First-principles data

Na₃Nb₄O₈ (P6̄m2)
functional: r2SCAN
total magnetic moment per atom: 0.00 μB/atom

IrBC₄N₄ (C2/m), non-spin-polarized
functional: r2SCAN
calculated band gap: 1.55 eV

chalcopyrite magnesium silicon arsenide (I4̄2d)
functional: an optimally tuned hybrid (PBE-based)
optimally tuned α_SR: 28.8 %
mean-square spread of the Wannier orbital chosen for optimal tuning: 3.28 Å²

brannerite-type manganese metavanadate (C2/m)
functional: spin-polarised G0W0@HSE06
energy of the lowest unoccupied d state relative to the CBM (G0W0 on HSE06): 0.00 eV

CuSe₂Cl₆ (P1̄)
functional: r²SCAN+rVV10
theoretical density: 3.12 g cm⁻³
formation energy with respect to competing phases: 57 meV per atom
cohesive energy (E_coh): 2.44 eV per atom

Zn2BPS6 (C2)
functional: HSEsol
calculated smallest direct gap: 3.55 eV
theoretical density: 3.17 g cm⁻³

EuPt₅InP₂ (P4/mmm)
functional: r2SCAN
theoretical density: 14.48 g cm⁻³
formation energy with respect to competing phases: 75 meV per atom
cohesive energy (E_coh): 5.20 eV per atom
DOS at the Fermi level: 0.58 per eV per atom

RaMn2O4 (Cmmm)
functional: r2SCAN
maximum magnetic moment on an individual atom: 3.12 μ_B
spontaneous magnetization: 0.00 T
ferromagnetic stabilization energy relative to the lowest competing magnetic order: -105 meV per magnetic atom

TcSe₂O₆ (Imm2)
functional: HSE06
calculated smallest direct gap: 2.40 eV

Pb₂ZnF₆ (Imm2)
functional: HSE06
volume per atom: 14.8 Å³ per atom

CuPdO2 (Pmna)
functional: PBE
calculated smallest direct gap: 0.46 eV

Cs₃Au₃Sb₂ (R3̄m)
functional: HSEsol
calculated smallest direct gap: 1.75 eV
calculated band gap with SOC: 1.58 eV
theoretical density: 7.11 g cm⁻³
formation energy with respect to competing phases: -39 meV per atom

alpha-NaFeO2-type SrHfN₂ (R3̄m)
functional: r²SCAN+rVV10
heat of formation: -1.68 eV per atom

molybdenum trifluoride (R3̄c)
functional: r²SCANh
volume per atom: 14.2 Å³ per atom
measured: volume 14.10 Å³/atom (diffraction)

ordered Hg₀.₅Cd₀.₅O (C2/m)
functional: r²SCANh
heat of formation: -0.83 eV per atom

CsLi3Zn2Se4 (P-3m1)
functional: HSE06
calculated band gap: 2.20 eV

barium hydroxide (P6₃mc)
functional: r²SCAN+rVV10
theoretical density: 4.45 g cm⁻³
formation energy with respect to competing phases: 110 meV per atom
cohesive energy (E_coh): 4.39 eV per atom
measured: Ba(OH)2 (phase not stated): density 4.5 g/cm³ (298 K)

Be₂PN₃ (Cc)
functional: r2SCAN
volume per atom: 7.8 Å³ per atom

CrTh(PO₄)₂ (P1̄)
functional: r²SCAN+U
maximum magnetic moment on an individual atom: 3.12 μ_B
spontaneous magnetization: 0.00 T
ferromagnetic stabilization energy relative to the lowest competing magnetic order: -23 meV per magnetic atom

LiV2H6 (I4/mmm)
functional: r2SCAN
total magnetic moment per atom: 0.00 μB/atom

Zn₂FeOCl₅ (Pmm2)
functional: r²SCAN+U+rVV10
volume per atom: 22.2 Å³ per atom

Na2Mn5Ge2O10 (C2)
functional: r²SCAN+U
maximum magnetic moment on an individual atom: 4.01 μ_B
spontaneous magnetization: 0.22 T
ferromagnetic stabilization energy relative to the lowest competing magnetic order: -119 meV per magnetic atom

KCaOs4P4 (Cmmm)
functional: r²SCAN+rVV10
total magnetic moment per atom: 0.00 μB/atom

Sc₃SnB (Pm3̄m)
functional: r2SCAN
theoretical density: 4.37 g cm⁻³
cohesive energy (E_coh): 4.99 eV per atom
DOS at the Fermi level: 0.241 per eV per atom

Mg₂FeRuO₆ (R3), transition: Curie
functional: r²SCAN+U fit to orders, Monte Carlo
Curie temperature from exchange parameters fitted to energies of magnetic configurations: 437 K

Nb3PdB6 (Amm2)
functional: r2SCAN
total magnetic moment per atom: 0.00 μB/atom

spinel Lu₂MgSe₄
functional: r2SCAN
bulk modulus: 59 GPa

La4Ni3O8 (I4/mmm)
functional: r²SCAN+rVV10
remark: the magnetic order is undecided
maximum magnetic moment on an individual atom: 0.76 μ_B
spontaneous magnetization: 0.03 T
abs((N_↑ − N_↓)/(N_↑ + N_↓)) at E_F: 35 %
ferromagnetic stabilization energy relative to the lowest competing magnetic order: -3 meV per magnetic atom

Sr2Co3O8 (P-1)
functional: r²SCAN+U
theoretical density: 5.10 g cm⁻³
formation energy with respect to competing phases: 70 meV per atom

Ba4CeMn3O12 (R-3m)
functional: r2SCAN
theoretical density: 6.22 g cm⁻³
formation energy with respect to competing phases: -21 meV per atom
cohesive energy (E_coh): 5.64 eV per atom

ordered Cs₀.₅Li₀.₅Sn (Fd3̄m)
functional: HSE06
calculated band gap: 0.73 eV

MnTiI₄ (P3̄m1)
functional: r²SCAN+U+rVV10
heat of formation: -0.93 eV per atom